When a Ge atom occupying an As lattice site (Ge_As) (4-fold site) in CaPdAs2 in P21/m, No. 11 (substituted fraction x = 1/16) is calculated with HSE06 hybrid DFT, the average DOS within approximately ±0.4 eV of the Fermi level is 0.293 states/eV per atom. We ran r2SCAN meta-GGA on an In atom occupying a Ti lattice site (In_Ti) in C15 TiCo2 (substituted fraction x = 1/8) and found that its substitution energy E_sub is 1.1 eV. We ran r²SCAN+rVV10 on a Ga atom occupying an Au lattice site (Ga_Au) in RhNiAuIn in F-43m, No. 216 (substituted fraction x = 1/8) and found that its average DOS within approximately ±0.4 eV of the Fermi level is 0.487 states/eV per atom. When the Ti4NbGe3 (101) surface in I4/mcm, No. 140 (11.3 Å thick layer) is calculated with HSE06 hybrid DFT, the calculated E_gap is 0.0 eV. We ran DFT-LDA on the Zr3NiCu2Al3 (10-10) surface in P-62m, No. 189 (11.2 Å thick layer) (remark: doubtful: it includes the strain energy of another functional's geometry) and found that its E_surf is 2.3 J/m2. We ran HISS on a sheet of Sn3S4Se2 in R3 (2 layers) (remark: doubtful) and found that its ionisation energy is 7.0 eV. We ran r2SCAN meta-GGA on ZrNi2Si2 in I4/mmm and found that its volume per atom is 14 Å³/atom. In experiments on it, the volume is 13.61 Å³/atom (diffraction). When GdBiO4 in P21/c, No. 14 is calculated with r2SCAN meta-GGA, the E_f is -2.2 eV atom⁻¹. When Rh2P2SeS in P21, No. 4 is calculated with r2SCAN meta-GGA, the E_f is -0.8 eV atom⁻¹. When NbMo2N3 in P6322 is calculated with DFT (PBEsol), the volume per atom is 10 Å³/atom. When ZrTiAs2Te2 in Imm2, No. 44 is calculated with r2SCAN meta-GGA, the lattice constant a is 3.669 Å, the b lattice parameter is 5.350 Å and the lattice constant c is 13.27 Å. We ran optPBE-vdW on an Al atom occupying an As lattice site (Al_As) in Zr3CAs in Cmcm, No. 63 (substituted fraction x = 1/6) (remark: doubtful: it includes the strain energy of another functional's geometry) and found that its substitution energy E_sub is 2.1 eV. When an atomically thin sheet of AgP2BiSe6 in R-3, No. 148 (layer count 1) is calculated with DFT-LDA (remark: doubtful), the ionisation energy is 5.8 eV. We ran PET-MAD-S 1.6 (machine-learned potential) on a Ca atom occupying a Sr lattice site (Ca_Sr) (3-fold site) in Sr2ZnAsBi in P-1, No. 2 (substituted fraction x = 1/12) and found that its substitution energy E_sub is 0.2 eV. We ran r²SCAN+SOC on W2RuAl5 in P4/mmm, No. 123 and found that its average DOS within approximately ±0.4 eV of the Fermi level is 0.529 states/eV per atom. We ran vdW-DF2 on a sheet of Cu2SnCl6 and found that its ionisation energy is 6.3 eV. When Ti substituting for In in TlCu2InCl6 in R-3 (1 in 4) is calculated with r2SCAN meta-GGA (remark: doubtful: the run may have ended in a false, metastable or unconverged electronic or spin state), the substitution energy E_sub is -1.9 eV. When a neutral vacancy on the Sc sublattice (V_Sc) (site 2 of 2) in Sc5In3N8 in Pmmm, No. 47 (32-atom supercell, referenced to the pure elements) is calculated with r²SCAN+SOC (remark: doubtful: it includes the strain energy of another functional's geometry), the formation energy E_f is 9.8 eV. When a slab model of the (11-20) surface of KZrTe2 (about 8 Å thick, orientation given in the ordered crystal's axes, with cesium in place of the outermost potassium) is calculated with HSE06 hybrid DFT, the average DOS within approximately ±0.2 eV of the Fermi level is 0.381 states/eV per atom. When the (010) surface of La3In2Ga2 in C2/m (4.1 Å film) is calculated with HSE12 (remark: doubtful: it includes the strain energy of another functional's geometry), the E_surf is 1.0 J/m2. We ran HSE06 hybrid DFT on the MoCu (110) surface in P4/mmm, No. 123 (9.1 Å thick layer) and found that its WF is 4.1 eV. We ran OFR2 on a (10-10) film of Ca2MgIn6 (about 11 Å thick (on the ordered crystal's own axes), with Al for the outermost In) and found that its average DOS within approximately ±0.2 eV of the Fermi level is 0.388 states/eV per atom. We ran r2SCAN meta-GGA on Cs3RbGe2Cl6Br2 in Amm2, No. 38 and found that its conduction-band effective mass is 0.27 m₀. We ran DFT (PBEsol) on the Ni5Ge (110) surface in Cmme, No. 67 (6.0 Å thick layer) and found that its average DOS within approximately ±0.2 eV of the Fermi level is 1.512 states/eV per atom, its spin polarization near the Fermi level is -56.13 % and its largest on-site spin moment is 0.488 μB. We ran AM05 on an Al atom occupying a Pt lattice site (Al_Pt) in L12 PtNi3 in Pm-3m, No. 221 (substituted fraction x = 1/8) (remark: doubtful: it includes the strain energy of another functional's geometry) and found that its substitution energy E_sub is -1.3 eV. We ran DFT (PBEsol) on neutral Sn on the Ni site (Sn_Ni) in L12 Ni3Sn in Pm-3m, No. 221 (in the tin-rich limit, using a cell of 32 atoms) and found that its formation energy E_f is 1.3 eV. We ran mTASK on an As atom occupying a S lattice site (As_S) (site 1 of 5) in HgZn6S5Se2 in Cm, No. 8 (substituted fraction x = 1/15) (remark: doubtful) and found that its total spin magnetic moment of the cell is 0.346 μB and its largest on-site spin moment is 0.088 μB. We ran r2SCAN meta-GGA on a B atom occupying a Si lattice site (B_Si) in MgSiO3 post-perovskite in Cmcm, No. 63 (substituted fraction x = 1/12) and found that its lattice constant a is 2.684 Å, its b lattice parameter is 9.141 Å, its lattice constant c is 6.702 Å, its average bond length at the dopant site (6 nearest neighbors) is 1.961 Å and its per-atom volume change ΔV/V0 is 1.201 %. When a Zn atom occupying a Mn lattice site (Zn_Mn) in AlB2-type MnB2 (substituted fraction x = 1/8) is calculated with DFT-LDA (remark: doubtful: it includes the strain energy of another functional's geometry), the substitution energy E_sub is 3.4 eV. We ran HSE06 hybrid DFT on the Ru2NiAl3 (110) surface in P4/mmm, No. 123 (4.2 Å thick layer) and found that its average DOS within approximately ±0.2 eV of the Fermi level is 0.554 states/eV per atom. We ran DFT (PBEsol) on a Mg atom occupying a Ti lattice site (Mg_Ti) (site 2 of 3) in Ti4Mo3Al9 in P4/mmm, No. 123 (substituted fraction x = 1/8) and found that its substitution energy E_sub is 1.0 eV. We ran HSE06 hybrid DFT on neutral N at an interstitial site (N_i) in YbPtSb in F-43m, No. 216 (24 atoms per supercell) and found that its average DOS within approximately ±0.4 eV of the Fermi level is 0.832 states/eV per atom.